Simulation summary

ordered Zn$_{0.5}$Cd$_{0.5}$Bi$_2$O$_6$ (space group Pm, no. 6) / PBE / lattice constant a 5.527 Å / lattice constant b 8.065 Å / cell length c 5.851 Å / ρ$_{calc}$ 7.676 g/cm3 / avg. NN distance r$_{NN}$ 2.133 Å / conventional unit cell angle β 90.45 deg
ordered Mg$_{0.125}$Zn$_{0.875}$S$_{0.75}$Se$_{0.25}$ (space group P3m1, no. 156) / r²SCAN / lattice constant a 3.880 Å / cell length c 25.39 Å / ρ$_{calc}$ 4.175 g/cm3 / avg. NN distance r$_{NN}$ 2.353 Å / shortest Zn–X distance (X in the first shell) 2.326 Å / largest Zn–ligand distance in the first coordination shell 2.452 Å
cubic perovskite SrNbO$_3$ / PBE / lattice constant a 4.062 Å / ρ$_{calc}$ 5.663 g/cm3 / avg. NN distance r$_{NN}$ 2.199 Å [experiment: a = 4.02 Å (cubic perovskite)]
pyrite-type RuS$_2$ (space group Pa$\bar{3}$, no. 205), external pressure of 6 GPa / r²SCAN / lattice constant a 5.575 Å / ρ$_{calc}$ 6.333 g/cm3 / avg. NN distance r$_{NN}$ 2.222 Å / shortest Ru–X distance (X in the first shell) 2.336 Å / largest Ru–ligand distance in the first coordination shell 2.336 Å / ΔV/V -3.013 % [experiment: RuS2 (laurite, Pa-3) at ambient pressure: density 6.248 g/cm³ (X-ray density); RuS2 (pyrite, Pa-3) at ambient pressure: a = 5.6 Å (298 K, X-ray diffraction)]
ordered Ga$_{0.25}$Al$_{0.75}$As$_{0.75}$Sb$_{0.25}$ (space group R3m, no. 160) / r²SCAN / lattice constant a 4.102 Å / cell length c 40.27 Å / ρ$_{calc}$ 4.222 g/cm3 / avg. NN distance r$_{NN}$ 2.480 Å
NbP (space group I41md) / PBEsol / lattice constant a 3.319 Å / cell length c 11.28 Å / ρ$_{calc}$ 6.620 g/cm3 / avg. NN distance r$_{NN}$ 2.518 Å / shortest Nb–X distance (X in the first shell) 2.518 Å / largest Nb–ligand distance in the first coordination shell 2.523 Å [experiment: a = 3.34, c = 11.408 Å (β), density 6.5 g/cm³ (tetragonal, 298 K)]
BaPbO3 (space group Imma), -0.5% uniaxial strain along [100] / r²SCAN / lattice constant a 6.023 Å / lattice constant b 8.555 Å / cell length c 6.137 Å / ρ$_{calc}$ 8.244 g/cm3 / avg. NN distance r$_{NN}$ 2.277 Å / shortest O–X distance (X in the first shell) 2.173 Å [experiment: BaPbO3 (Imma): a = 6.007, b = 8.476, c = 6.063 Å (diffraction, on the paper's own axes); unstrained BaPbO3 (perovskite type): density 8.352 g/cm³ (X-ray cell volume)]
W2SSeTe2 (space group P3m1) / rev-vdW-DF2 / lattice constant a 3.377 Å / cell length c 13.45 Å / ρ$_{calc}$ 9.177 g/cm3 / avg. NN distance r$_{NN}$ 2.604 Å
MnP-type PdGe (space group Pnma, no. 62), +0.5% [100] uniaxial strain / PBE / lattice constant a 5.863 Å / lattice constant b 3.567 Å / cell length c 6.333 Å / ρ$_{calc}$ 8.978 g/cm3 / avg. NN distance r$_{NN}$ 2.520 Å / shortest Ge–X distance (X in the first shell) 2.520 Å [experiment: PdGe (Pnma): a = 5.782, b = 3.481, c = 6.259 Å (diffraction, on the paper's own axes)]
hexagonal Mg$_2$Ni, external pressure of 5 GPa / PBE / lattice constant a 5.083 Å / cell length c 12.92 Å / ρ$_{calc}$ 3.699 g/cm3 / avg. NN distance r$_{NN}$ 2.590 Å / shortest Ni–X distance (X in the first shell) 2.542 Å / largest Ni–ligand distance in the first coordination shell 2.630 Å [experiment: Mg2Ni (Mg2Ni type, P6222) at ambient pressure: density 3.46 g/cm³; Mg2Ni (P6222) at ambient pressure: a = 5.216, c = 13.2 Å]
ordered MoReS$_{3.5}$Se$_{0.5}$ (space group P3m1, no. 156), (0001) biaxial strain, ε = +1.5% / PBE+D3(BJ) / lattice constant a 3.193 Å / cell length c 23.97 Å / ρ$_{calc}$ 6.809 g/cm3 / avg. NN distance r$_{NN}$ 2.410 Å / shortest Se–X distance (X in the first shell) 2.576 Å / largest Se–ligand distance in the first coordination shell 2.576 Å
wurtzite SiGe (space group P63mc) / PBEsol / lattice constant a 3.900 Å / cell length c 6.440 Å / ρ$_{calc}$ 3.943 g/cm3 / avg. NN distance r$_{NN}$ 2.393 Å / shortest Ge–X distance (X in the first shell) 2.393 Å / largest Ge–ligand distance in the first coordination shell 2.410 Å
Sr$_2$PbTi$_3$O$_9$ (space group P4/mmm, no. 123), (001) biaxial strain, ε = -0.5% / r²SCAN / lattice constant a 3.902 Å / cell length c 11.81 Å / ρ$_{calc}$ 6.187 g/cm3 / avg. NN distance r$_{NN}$ 2.114 Å / shortest Ti–X distance (X in the first shell) 1.951 Å / largest Ti–ligand distance in the first coordination shell 1.987 Å
ordered GaSe$_{0.5}$S$_{0.5}$ (space group P3m1, no. 156), external pressure of 4.5 GPa / PBE+D3(BJ) / lattice constant a 3.601 Å / cell length c 14.75 Å / ρ$_{calc}$ 5.024 g/cm3 / avg. NN distance r$_{NN}$ 2.369 Å / ⟨d$_{NN}$⟩ (Ga site, 4-fold coordination) 2.380 Å
ordered Cd$_{0.5}$Mg$_{0.5}$S$_{0.5}$Se$_{0.5}$ (space group P3m1, no. 156), external pressure of 4 GPa / r²SCAN / lattice constant a 4.085 Å / cell length c 6.680 Å / ρ$_{calc}$ 4.263 g/cm3 / avg. NN distance r$_{NN}$ 2.475 Å / ⟨d$_{NN}$⟩ (Mg site, 4-fold coordination) 2.460 Å
ordered Ge$_{0.25}$Si$_{0.75}$ (space group Cm, no. 8), +1% [001] uniaxial strain / PBE / lattice constant a 10.87 Å / lattice constant b 3.905 Å / cell length c 13.04 Å / ρ$_{calc}$ 2.825 g/cm3 / avg. NN distance r$_{NN}$ 2.382 Å / shortest Ge–X distance (X in the first shell) 2.390 Å
TiSiGe (space group C2/m), -1.2% biaxial strain in the (001) plane / PBEsol / lattice constant a 13.57 Å / lattice constant b 3.539 Å / cell length c 7.290 Å / ρ$_{calc}$ 5.637 g/cm3 / avg. NN distance r$_{NN}$ 2.508 Å / shortest Ti–X distance (X in the first shell) 2.566 Å
Na$_5$NiF$_8$ (space group C2/m, no. 12) / PBE+U / lattice constant a 11.30 Å / lattice constant b 6.533 Å / cell length c 6.693 Å / conventional unit cell angle β 124.1 deg
MoReSe$_4$ (space group P$\bar{6}$m2, no. 187), external pressure of 1.5 GPa / PBE+D3(BJ) / lattice constant a 3.232 Å / cell length c 12.47 Å / ρ$_{calc}$ 8.801 g/cm3 / avg. NN distance r$_{NN}$ 2.520 Å / shortest Se–X distance (X in the first shell) 2.517 Å / largest Se–ligand distance in the first coordination shell 2.523 Å
ScGaO3 (space group P63/mmc) / PBEsol / lattice constant a 3.284 Å / cell length c 11.70 Å / ρ$_{calc}$ 4.945 g/cm3 / avg. NN distance r$_{NN}$ 1.965 Å
cubic SrTiO3 (space group Pm-3m), +2.4% uniaxial strain along [111] / LDA / lattice constant a 3.878 Å / ρ$_{calc}$ 5.229 g/cm3 / avg. NN distance r$_{NN}$ 2.094 Å / shortest O–X distance (X in the first shell) 1.939 Å / largest O–ligand distance in the first coordination shell 1.939 Å / mean transverse normal strain -0.590 % [experiment: unstrained SrTiO3 (Pm-3m): density 5.12 g/cm³ (293 K); unstrained SrTiO3 (cubic perovskite, Pm-3m): a = 3.905 Å (single crystal, XRD)]
CuGaS$_2$ (space group P4/mmm, no. 123), +1% [001] uniaxial strain / PBEsol / lattice constant a 3.521 Å / cell length c 4.960 Å / ρ$_{calc}$ 5.331 g/cm3 / avg. NN distance r$_{NN}$ 2.480 Å / shortest Ga–X distance (X in the first shell) 2.480 Å / largest Ga–ligand distance in the first coordination shell 2.490 Å [experiment: unstrained CuGaS2 (chalcopyrite, I-42d): density 4.38 g/cm³ (298 K)]
ordered Zr$_{0.5}$Ti$_{0.5}$Si$_{0.5}$Ge$_{0.5}$ (space group Pm, no. 6), (001) biaxial strain, ε = -0.75% / PBEsol / lattice constant a 5.153 Å / lattice constant b 3.718 Å / cell length c 6.842 Å / ρ$_{calc}$ 6.076 g/cm3 / avg. NN distance r$_{NN}$ 2.564 Å / shortest Zr–X distance (X in the first shell) 2.638 Å
ordered Sn$_{0.5}$Ge$_{0.5}$Sb$_2$Te$_4$ (space group Cm, no. 8), (001) biaxial strain, ε = -2.4% / PBEsol / lattice constant a 13.27 Å / lattice constant b 5.887 Å / cell length c 12.25 Å / ρ$_{calc}$ 6.452 g/cm3 / avg. NN distance r$_{NN}$ 2.868 Å / shortest Sn–X distance (X in the first shell) 2.876 Å
AuO$_2$ (space group Fmmm, no. 69), (001) biaxial strain, ε = -1.5% / r2SCAN+rVV10 / lattice constant a 2.985 Å / lattice constant b 6.421 Å / cell length c 9.639 Å / ρ$_{calc}$ 8.232 g/cm3 / avg. NN distance r$_{NN}$ 1.952 Å / shortest O–X distance (X in the first shell) 1.952 Å
ordered Ga$_{0.75}$Al$_{0.25}$P$_{0.75}$As$_{0.25}$ (space group Cm, no. 8), (001) biaxial strain, ε = +1.6% / PBE / lattice constant a 7.993 Å / lattice constant b 7.994 Å / cell length c 6.785 Å / ρ$_{calc}$ 3.829 g/cm3 / avg. NN distance r$_{NN}$ 2.407 Å / shortest Al–X distance (X in the first shell) 2.391 Å
WFe (space group Cmmm, no. 65), -2% [001] uniaxial strain / PBEsol / lattice constant a 3.164 Å / lattice constant b 4.187 Å / cell length c 3.998 Å / ρ$_{calc}$ 15.03 g/cm3 / avg. NN distance r$_{NN}$ 2.549 Å / shortest Fe–X distance (X in the first shell) 2.549 Å
Fe$_3$CoMn$_3$ (space group Cm, no. 8), (100) biaxial strain, ε = +1% / PBEsol (remark: doubtful) / lattice constant a 7.598 Å / lattice constant b 3.470 Å / cell length c 5.448 Å / ρ$_{calc}$ 9.151 g/cm3 / avg. NN distance r$_{NN}$ 2.404 Å / shortest Mn–X distance (X in the first shell) 2.398 Å
Pb$_2$SnTiO$_6$ (space group P4/mmm, no. 123) / PBE / lattice constant a 4.060 Å / cell length c 8.061 Å / ρ$_{calc}$ 8.459 g/cm3 / avg. NN distance r$_{NN}$ 2.156 Å / min. NN distance for Pb 2.802 Å
cubic Laves phase LaNi$_2$ / PBE / lattice constant a 7.376 Å / ρ$_{calc}$ 8.486 g/cm3 / avg. NN distance r$_{NN}$ 2.758 Å / shortest La–X distance (X in the first shell) 3.058 Å / largest La–ligand distance in the first coordination shell 3.194 Å [experiment: a = 7.387 Å (diffraction)]
Ni$_2$PdIn$_3$ (space group Cmmm, no. 65) / r²SCAN / lattice constant a 5.413 Å / lattice constant b 9.217 Å / cell length c 4.379 Å / ρ$_{calc}$ 8.639 g/cm3 / avg. NN distance r$_{NN}$ 2.659 Å / shortest Pd–X distance (X in the first shell) 2.672 Å
Sm$_2$FeAl$_6$P$_4$ (space group R$\bar{3}$m, no. 166) / PBE / lattice constant a 4.081 Å / cell length c 50.51 Å